Simulation summary

At the DFT (PBEsol) level, TaTiSi2 (Cmmm) ((001) in-plane biaxial strain of -1%) (remark: without LO-TO splitting) shows a highest zone-center phonon frequency of 381 cm-1.

At the PET-OMat-S (machine-learned potential) level, TiPtNi2Si4 (Pm) (remark: without LO-TO splitting) shows a highest zone-center phonon frequency of 411 cm-1.

At the PET-MAD-S 1.6 (machine-learned potential) level, Cs3IBr2 (P-6m2) (remark: without LO-TO splitting) shows a highest zone-center phonon frequency of 94 cm-1.

According to PET-MAD-S 1.6 (machine-learned potential), Ti3AlGe (Pm-3m) (remark: without LO-TO splitting) has a highest zone-center phonon frequency of 492 cm-1.

At the PET-OMat-S (machine-learned potential) level, Hf3Ti2N5 (Immm) (remark: without LO-TO splitting) shows a highest zone-center phonon frequency of 551 cm-1.

According to PET-OMat-S (machine-learned potential), LaBi2TiO6 (R3) (remark: without LO-TO splitting) has a highest zone-center phonon frequency of 630 cm-1.

According to MACE-MPA-0 (machine-learned potential), rock-salt NbC (Fm-3m) (remark: without LO-TO splitting) has a highest zone-center phonon frequency of 429 cm-1. Experiment gives it a zone-centre TO phonon of 17 THz (zone-centre optical mode, TO and LO not distinguished).

At the MACE-MPA-0 (machine-learned potential) level, Ti2YScO6 (P3m1) (remark: without LO-TO splitting) shows a highest zone-center phonon frequency of 489 cm-1.

At the PET-OMat-S (machine-learned potential) level, B2 YAu (Pm-3m) (remark: without LO-TO splitting) shows a highest zone-center phonon frequency of 95 cm-1.

At the DFT (PBEsol) level, 3C-germanium carbide ((001) in-plane biaxial strain of +1%) (remark: without LO-TO splitting) shows a highest zone-center phonon frequency of 651 cm-1.

At the MACE-MPA-0 (machine-learned potential) level, YCo3AlSi (P63/mmc) (remark: without LO-TO splitting) shows a highest zone-center phonon frequency of 437 cm-1.

According to r2SCAN meta-GGA, Cs2PdCl4 (P4/mmm) (on the lattice of Tl2PdCl4) (remark: without LO-TO splitting) has a highest zone-center phonon frequency of 322 cm-1.

At the DFT (PBEsol) level, In2NAs (P-4m2) (remark: without LO-TO splitting) shows a highest zone-center phonon frequency of 405 cm-1.

According to CHGNet 0.3.0+D3(BJ) (machine-learned potential), antiperovskite Ca3SnO (Pm-3m) (remark: without LO-TO splitting) has a highest zone-center phonon frequency of 190 cm-1.

At the DFT (PBEsol) level, CrWN2 (P-3m1) (remark: doubtful; without LO-TO splitting) shows a highest zone-center phonon frequency of 639 cm-1.

According to PET-OMat-S (machine-learned potential), hexagonal Na3Bi (P63/mmc) (remark: without LO-TO splitting) has a highest zone-center phonon frequency of 176 cm-1.

At the PET-OMat-S (machine-learned potential) level, TiNiSi (F-43m) (remark: without LO-TO splitting) shows a highest zone-center phonon frequency of 334 cm-1.

According to DFT (PBE), TiSi2 (Fm-3m) (remark: without LO-TO splitting) has a highest zone-center phonon frequency of 294 cm-1.

At the PBE+D3(BJ) level, In2TeSe (R3m) (remark: without LO-TO splitting) shows a highest zone-center phonon frequency of 208 cm-1.

At the PET-OMAD-S (machine-learned potential) level, Rb4AgInH8 (Cmmm) (remark: without LO-TO splitting) shows a highest zone-center phonon frequency of 1622 cm-1.

According to r2SCAN meta-GGA, GaAlN2 (Pmc21) (remark: without LO-TO splitting) has a highest zone-center phonon frequency of 732 cm-1.

According to Stillinger-Weber (force field), Cd4HgSe5 (I-4) (remark: without LO-TO splitting) has a highest zone-center phonon frequency of 254 cm-1.

At the EAM (force field) level, CoCu (I41/amd) (remark: without LO-TO splitting) shows a highest zone-center phonon frequency of 301 cm-1.

According to DFT (PBE), aluminum monophosphide (AlP) (F-43m) (at the lattice parameters of AlAs) (remark: without LO-TO splitting) has a highest zone-center phonon frequency of 368 cm-1. Experiment gives unstrained AlP (zincblende, F-43m) a zone-centre TO phonon of 440 cm⁻¹.

According to DFT (PBE), CsCaIBr2 (P4/mmm) (remark: without LO-TO splitting) has a highest zone-center phonon frequency of 179 cm-1.

At the PET-OMat-S (machine-learned potential) level, Co6ZrSiGe5 (P6mm) (remark: without LO-TO splitting) shows a highest zone-center phonon frequency of 404 cm-1.

According to PBE+D4, w-BN (P63mc) (-2.4% biaxial strain in the (0001) plane) (remark: without LO-TO splitting) has a highest zone-center phonon frequency of 1155 cm-1. Measurements on unstrained BN (hexagonal, P63/mmc) find a highest zone-centre phonon of 1370 cm⁻¹ (Lorentz oscillator parameters from literature infrared data).

According to MACE-MPA-0 (machine-learned potential), Mn2SnMoO7 (Cm) (remark: doubtful: it relaxed to a cell whose proportions differ from the given one's by over 8%; without LO-TO splitting) has a highest zone-center phonon frequency of 872 cm-1.

At the SevenNet-0 (machine-learned potential) level, cooperite (platinous sulfide) ((001) in-plane biaxial strain of +2%) (remark: without LO-TO splitting) shows a highest zone-center phonon frequency of 407 cm-1.

According to PET-OMat-S (machine-learned potential), Ga6InAs3Sb4 (R3m) (remark: without LO-TO splitting) has a highest zone-center phonon frequency of 242 cm-1.

At the PET-OMAD-S (machine-learned potential) level, a two-dimensional crystal of moly disulfide (MoS2) (uniaxial ε = -1% along the shortest lattice translation) (remark: without LO-TO splitting) shows a highest zone-center phonon frequency of 463 cm-1.

At the DFT (PBEsol) level, InGaAs2 (P3m1) ((0001) in-plane biaxial strain of -1.5%) (remark: without LO-TO splitting) shows a highest zone-center phonon frequency of 252 cm-1.